First-principles data

r2SCAN fit to orders run on KMn2CuAs2 (space group I41md), transition: Néel finished: mean-field Néel temperature T_N from energy mapping = 1149 K, θCW (fit to energies of magnetic configurations) = -2061 K, width of the magnon spectrum from mapping the energies of magnetic orders onto a spin model = 149 meV, magnon speed from a fit to the energies of magnetic configurations = 36.7 km s⁻¹
r2SCAN+U+rVV10 fit to orders, mean field run on SrMn2O4 (space group Ama2), transition: Néel finished: mean-field Néel temperature T_N from energy mapping = 129 K
r2SCAN+U fit to orders, mean field run on rock-salt manganese(II) oxide, transition: Néel finished: mean-field Néel temperature T_N from energy mapping = 147 K
r2SCAN+U+rVV10 fit to orders, mean field run on K2NiVF6 (space group P4/mmm) finished: mean-field Néel temperature T_N from energy mapping = 184 K
r2SCAN fit to orders run on MgMn5As4 (space group Aea2), transition: Néel finished: mean-field Néel temperature T_N from energy mapping = 1309 K, θCW (fit to energies of magnetic configurations) = -2263 K, magnon speed from a fit to the energies of magnetic configurations = 25.7 km s⁻¹
r2SCAN+U fit to orders run on Ra2BiCoO6 (space group I4/mmm), transition: Néel finished: mean-field Néel temperature T_N from energy mapping = 301 K, θCW (fit to energies of magnetic configurations) = -557 K, width of the magnon spectrum from mapping the energies of magnetic orders onto a spin model = 60 meV, magnon speed from a fit to the energies of magnetic configurations = 39.0 km s⁻¹
r2SCAN+rVV10 fit to orders, mean field run on alpha-manganese sulfide (space group Fm-3m) finished: mean-field Néel temperature T_N from energy mapping = 320 K
r2SCAN+U fit to orders, mean field run on Ba2Mn2O5 (space group Cmcm), transition: Néel finished: mean-field Néel temperature T_N from energy mapping = 828 K
r2SCAN+U fit to orders run on LaAc3Fe4O12 (space group Pm), transition: Néel finished: mean-field Néel temperature T_N from energy mapping = 1057 K, θCW (fit to energies of magnetic configurations) = -1115 K, width of the magnon spectrum from mapping the energies of magnetic orders onto a spin model = 112 meV, magnon speed from a fit to the energies of magnetic configurations = 38.9 km s⁻¹
r2SCAN fit to orders, mean field run on RbIrTcF6 (space group F-43m), transition: Néel finished: mean-field Néel temperature T_N from energy mapping = 105 K
r2SCAN+rVV10 fit to orders, mean field run on FeGaS3 (space group Cmc21), transition: Néel finished: mean-field Néel temperature T_N from energy mapping = 2431 K
r2SCAN+U fit to orders run on MnTaO3F (space group P41), transition: Néel finished: mean-field Néel temperature T_N from energy mapping = 42 K, θCW (fit to energies of magnetic configurations) = -61 K
r2SCAN+U fit to orders run on NiMnO3 (space group P-31c), transition: Néel finished: mean-field Néel temperature T_N from energy mapping = 283 K, θCW (fit to energies of magnetic configurations) = -134 K, width of the magnon spectrum from mapping the energies of magnetic orders onto a spin model = 78 meV, magnon speed from a fit to the energies of magnetic configurations = 13.5 km s⁻¹
r2SCAN fit to orders, mean field run on Mn2O(CN2) (space group C2), transition: Néel finished: mean-field Néel temperature T_N from energy mapping = 502 K
r2SCAN fit to orders run on bismuth chromite (space group Pnma), transition: Néel finished: mean-field Néel temperature T_N from energy mapping = 155 K, θCW (fit to energies of magnetic configurations) = -159 K, width of the magnon spectrum from mapping the energies of magnetic orders onto a spin model = 29 meV, magnon speed from a fit to the energies of magnetic configurations = 10.1 km s⁻¹ [expt.: BiCrO3 (C2/c): Curie-Weiss temperature = -351 K (fitted between 250 and 400 K, from the magnetic susceptibility, on a polycrystal)]
r2SCAN+U fit to orders, mean field run on Sr2Fe2O5 (space group Cmmm), transition: Néel finished: mean-field Néel temperature T_N from energy mapping = 1180 K
r2SCAN+U fit to orders run on CoCrO(PO4) (space group C2/c), transition: Néel finished: mean-field Néel temperature T_N from energy mapping = 122 K, θCW (fit to energies of magnetic configurations) = -17 K, width of the magnon spectrum from mapping the energies of magnetic orders onto a spin model = 32 meV, magnon speed from a fit to the energies of magnetic configurations = 5.2 km s⁻¹
r2SCAN+U fit to orders, mean field run on CoVF8 (space group P21), transition: Néel finished: mean-field Néel temperature T_N from energy mapping = 400 K
r2SCAN+U fit to orders, mean field run on iron antimonate (space group I41md), transition: Néel finished: mean-field Néel temperature T_N from energy mapping = 337 K
r2SCAN+U fit to orders, mean field run on LiFeF4 (space group P-421m), transition: Néel finished: mean-field Néel temperature T_N from energy mapping = 206 K
r2SCAN+rVV10 fit to orders, mean field run on RuTcI4Cl2 (space group C2/m), transition: Néel finished: mean-field Néel temperature T_N from energy mapping = 151 K
r2SCAN+U+rVV10 fit to orders, mean field run on ferric chloride (space group R-3c) finished: mean-field Néel temperature T_N from energy mapping = 477 K
r2SCAN+U fit to orders, mean field run on KCoF4 (space group Cmcm), transition: Néel finished: mean-field Néel temperature T_N from energy mapping = 483 K
r2SCAN+U fit to orders run on iron(III) tantalate (space group I41md), transition: Néel finished: mean-field Néel temperature T_N from energy mapping = 313 K, θCW (fit to energies of magnetic configurations) = -415 K, width of the magnon spectrum from mapping the energies of magnetic orders onto a spin model = 34 meV, magnon speed from a fit to the energies of magnetic configurations = 10.5 km s⁻¹ [expt.: FeTaO4 (P42/mnm): Curie-Weiss temperature = -456 K]